First-principles data

monoclinic Sn₂SiGe₃ (No. 8); HSE06; theoretical smallest direct gap 0.369 eV
tetragonal Pd-Ni-Al compound PdNi₂Al (No. 123), -1.5% strain applied along the [001] axis; HISS (remark: doubtful: it relaxed to a cell whose proportions differ from the given one's by over 8%); theoretical band gap 0.0 eV
triclinic ordered HfCl₂I₁.₅Br₀.₅ (No. 1); HSE06+D3; volume 36 Å³/atom
rhombohedral ordered Sn₀.₁₂₅Si₀.₈₇₅C (No. 160); vdW-DF-cx (remark: doubtful: it includes the strain energy of another functional's geometry); formation energy 0.0 eV/atom
monoclinic ordered Mg₀.₅Hg₀.₂₅Zn₀.₂₅Se₀.₂₅Te₀.₇₅ (No. 8); PBEsol; volume 31 Å³/atom
rhombohedral TaSi₃C₄ (No. 160); MACE-MPA-0 (machine-learned potential); formation energy -0.1 eV/atom
rhombohedral Ga₂NAs (No. 160), pressurized to 3 GPa; r2SCAN (remark: doubtful: two programs disagree under PBEsol); resistivity times mean free path, ρλ (along c) 109.5 10⁻¹⁶ Ω m²
orthorhombic Bi₂SeO₆ (No. 68); PBEsol; elastic Debye temperature 326.8 K
rhombohedral LiCO₃ (No. 167); MS2; formation energy -1.4 eV/atom
trigonal Pd₃Ge₂ (palladium germanide) (No. 164); GAM; volume 17 Å³/atom
rhombohedral ordered Na₀.₅Rb₀.₅SrCl₃ (No. 146); r2SCAN (remark: doubtful); hole mass (harmonic mean over directions) 4.361 m_e
monoclinic tritin tetroxide (Sn₃O₄) (No. 14), +1% strain applied along the [001] axis; HSE12s; theoretical band gap 2.4 eV [measured: Sn3O4 (P21/c): band gap 2.61 eV (nanostructure, diffuse reflectance)]
tetragonal Ca₂ClFAt₂ (No. 115); PET-MAD-S 1.6+D3(BJ) (machine-learned potential); highest zone-centre vibration of the computed cell 290.4 cm⁻¹
orthorhombic AlBP₂ (No. 31), +1.5% strain applied along the [100] axis; HSE06; theoretical smallest direct gap 1.369 eV
CaSnTe2 (R-3m), on the lattice of SrSnTe2; r2SCAN; theoretical smallest direct gap 1.422 eV
Ti2V2Au (I4/mmm); r2SCAN; resistivity times mean free path, ρλ (along c) 16.17 10⁻¹⁶ Ω m²
cubic Cr-Al compound Cr₃Al (No. 223); HSE06; density of states within about 0.2 eV of the Fermi level 0.539 states/eV per atom
Sr2AgGa (Fm-3m); PBEsol; density of states within about 0.2 eV of the Fermi level 0.770 states/eV per atom; mean Fermi velocity 4.255 10⁵ m/s; shear modulus (Hill average) 17.18 GPa; Young's modulus (Hill average) 44.04 GPa; elastic constant C11 46.62 GPa; elastic constant C12 27.12 GPa
hexagonal BaCdOTe (No. 186); HSE06; theoretical band gap 2.5 eV
tetragonal TaPO₅ (No. 129), same cell size and shape as TaSbO₅; optB88-vdW; theoretical smallest direct gap 3.019 eV
monoclinic CsRbLi₂TiSe₄ (No. 3); r2SCAN+D3(BJ); hole mass (harmonic mean over directions) 0.961 m_e
monoclinic ordered Sr₁.₅Ca₀.₅MgSe₃ (No. 5); r2SCAN; volume 27 Å³/atom
rhombohedral ZnTlAs₃O₆ (No. 146); OFR2; electron effective mass 0.72 m_e
rhombohedral K₃AgC₄N₄ (No. 161); HSE06; theoretical smallest direct gap 5.992 eV
trigonal B₆P₂AsSb₃ (No. 156); MS1; hole mass (harmonic mean over directions) 0.315 m_e
Cu7Ge (Fm-3m), +0.75% shear strain between [110] and [001]; HISS+SOC; theoretical band gap 0.0 eV
ZrHfRu2 (Fm-3m); PBEsol; density of states within about 0.2 eV of the Fermi level 0.230 states/eV per atom; mean Fermi velocity 4.575 10⁵ m/s; Drude plasma energy (mean over directions) 4.367 eV; resistivity times mean free path, ρλ (mean over directions) 19.63 10⁻¹⁶ Ω m²
tetragonal Cs₂SeCl₄Br₂ (No. 139), +3% (001) biaxial strain; DSH; theoretical band gap 4.0 eV
hexagonal Li-Ni compound Li₅Ni (No. 189); HISS+SOC; theoretical band gap 0.0 eV
tetragonal Hf₃ZrCN₃ (No. 123); BEEF-vdW; formation energy -1.5 eV/atom
monoclinic Ag₂CdSnS₃Se (No. 8); HISS; theoretical band gap 1.7 eV
orthorhombic ordered NaIn₀.₅Ga₀.₅H₂ (No. 38), +2.4% strain applied along the [001] axis; PBEsol+D3; energy relative to the unstrained cell 0.984 meV/atom; uniaxial stress, positive in tension 0.833 GPa